MoPI [P6_3mc, no. 186], selenium-for-iodine substitution, 12.5% Se-doped
functional: PBE+D3(BJ)
a-axis lattice constant: 3.322 Å
c lattice constant: 12.35 Å
doped-site bond distance d_avg, averaged over the 3 nearest neighbours: 2.548 Å
change in average atomic volume: -1.098 %

IrO2 [P4_2/mnm, no. 136]
functional: SevenNet-0 (machine-learned potential)
volume per atom: 11 Å³/atom
lab value: volume 10.68 Å³/atom (diffraction)